DFT results

Task: estimate the optB88-vdW result for fluorite urania.
Answer: elastic stiffness coefficient c33 378 GPa, elastic stiffness coefficient c44 71.5 GPa and elastic stiffness coefficient c66 71.5 GPa
In the lab, UO2 (Fm-3m) shows a C44 of 59.7 GPa (experiment of Fritz).